Sn2HfTiO6 in No. 107, at the lattice parameters of Ge2HfTiO6; DFT-PBEsol (remark: without LO-TO splitting); highest phonon wavenumber at q = 0 (without LO–TO splitting) 830 cm^-1
Mg2SSe in No. 160; DFT-PBEsol (remark: without LO-TO splitting); highest phonon wavenumber at q = 0 (without LO–TO splitting) 382 cm^-1
ScCu2GaO4 in P-3m1; DFT-PBEsol (remark: without LO-TO splitting); highest phonon wavenumber at q = 0 (without LO–TO splitting) 744 cm^-1
LaScO3 in No. 194; DFT-PBEsol (remark: without LO-TO splitting); highest phonon wavenumber at q = 0 (without LO–TO splitting) 686 cm^-1
Rb2CdHfS4 in No. 187; PET-OMat-S (machine-learned potential) (remark: without LO-TO splitting); highest phonon wavenumber at q = 0 (without LO–TO splitting) 363 cm^-1
altaite (PbTe); DFT-PBEsol (remark: without LO-TO splitting); highest phonon wavenumber at q = 0 (without LO–TO splitting) 46 cm^-1; vs experiment: highest zone-centre phonon = 18 cm⁻¹ (rock salt, 5 K, optical spectroscopy)
K2HfCl6 in Fm-3m; DFT-PBE (remark: without LO-TO splitting); highest phonon wavenumber at q = 0 (without LO–TO splitting) 327 cm^-1
GeSi5 in No. 44; DFT (LDA) (remark: without LO-TO splitting); highest phonon wavenumber at q = 0 (without LO–TO splitting) 511 cm^-1
In2CS in No. 156; DFT-PBEsol (remark: without LO-TO splitting); highest phonon wavenumber at q = 0 (without LO–TO splitting) 530 cm^-1
dhcp Pd in No. 194; GFN1-xTB (tight binding) (remark: without LO-TO splitting); highest phonon wavenumber at q = 0 (without LO–TO splitting) 188 cm^-1
ScInO3 in R3c; SevenNet-l3i5 (machine-learned potential) (remark: without LO-TO splitting); highest phonon wavenumber at q = 0 (without LO–TO splitting) 595 cm^-1
TiO2 in No. 227, +2.4% biaxial strain in (001), no Poisson relaxation; DFT-PBEsol (remark: without LO-TO splitting); highest phonon wavenumber at q = 0 (without LO–TO splitting) 921 cm^-1; vs experiment: unstrained TiO2 (rutile, P42/mnm): highest zone-centre phonon = 826 cm⁻¹ (single crystal, B2g mode)